Compound; Symmetry; System; lab value; Method; Result
Tl6Ti2VF18; P-3m1; -; -; r²SCAN; largest atomic spin magnetic moment 0.980 μ_B
CuCrTiSe4; Ima2, orthorhombic; -; -; GGA-PBEsol; largest atomic spin magnetic moment 2.632 μ_B
EuRh2As2; I4/mmm, tetragonal; -; -; PW91; largest atomic spin magnetic moment 6.703 μ_B
LiLa2FeO6; R-3, rhombohedral; (0001)-plane biaxial strain: +2.4%; -; WC+U; largest atomic spin magnetic moment 2.727 μ_B
Na2Mn5O10; P-1; -; -; r²SCAN; largest atomic spin magnetic moment 3.750 μ_B
CaCuV4O12; P-1; +0.75% biaxial strain in the (001) plane; -; GGA-PBE; "largest atomic spin magnetic moment 0.592 μ_B; strain energy 0.139 meV atom⁻¹; mean in-plane stress (negative in compression) 0.528 GPa"
RbSbCrO4; R-3, rhombohedral; -; -; r²SCAN; largest atomic spin magnetic moment 2.870 μ_B
KCr2Mn6O16; P-1, triclinic; -; -; PBE+U; largest atomic spin magnetic moment 3.230 μ_B
cubic rubidium manganese fluoride; -; biaxially strained by -4.5% in the (001) plane, cell otherwise fixed; -; PBE+U; largest atomic spin magnetic moment 4.569 μ_B
CdCrBO4; Ccc2, orthorhombic; -; -; PBE+U; largest atomic spin magnetic moment 2.920 μ_B
NiMoO3F2; Cmcm, orthorhombic; -; -; PBE+U; largest atomic spin magnetic moment 1.840 μ_B
Ca3Mn2O7; Cmcm, orthorhombic; -; -; r²SCAN; largest atomic spin magnetic moment 2.571 μ_B
EuZn2GaGe; P4/nmm, tetragonal; -; -; PBE+U; largest atomic spin magnetic moment 6.720 μ_B
Fe2Co4InSi; R-3m; -; -; GGA-PBE; largest atomic spin magnetic moment 2.838 μ_B
PbCrO2; P4/mmm; -; -; GGA-PBE; largest atomic spin magnetic moment 3.034 μ_B
Gd5B8Ge2; P4/mbm, tetragonal; -; -; PBE+U; largest atomic spin magnetic moment 6.960 μ_B
rock salt neodymium monosulfide; -; ε_[001] = -2.4%, uniaxial; -; HSE; largest atomic spin magnetic moment 3.033 μ_B
Tl2V4O9; C2/m, monoclinic; -; -; r²SCAN; largest atomic spin magnetic moment 1.130 μ_B
Na6Ni5Ag2O10; Cm, monoclinic; -; -; PBE+U; largest atomic spin magnetic moment 1.730 μ_B
Ni2HfTiO6; R3, rhombohedral; (0001)-plane biaxial strain: +1.6%; -; LDA+U; largest atomic spin magnetic moment 1.703 μ_B
VHf2NbO8; Cmm2, orthorhombic; -; -; HSE; largest atomic spin magnetic moment 1.848 μ_B
GeCrTe3; R-3; +1% biaxial strain in the (0001) plane; unstrained GeCrTe3 (layered van der Waals crystal, ferromagnetic, R-3): ordered moment = 3 μB (single crystal, for Cr, 10 K, magnetization); PBE+D3(BJ); "largest atomic spin magnetic moment 2.806 μ_B; strain energy 1.453 meV atom⁻¹; mean in-plane stress (negative in compression) 0.964 GPa"
manganese(II) chloride; C2/m, monoclinic; (001)-plane biaxial strain: +2.4%; -; LDA; "largest atomic spin magnetic moment 4.277 μ_B; strain energy 5.718 meV atom⁻¹; mean in-plane stress (negative in compression) 1.827 GPa"
Gd3CoGe2; Pnma, orthorhombic; -; -; PBE+U; largest atomic spin magnetic moment 6.990 μ_B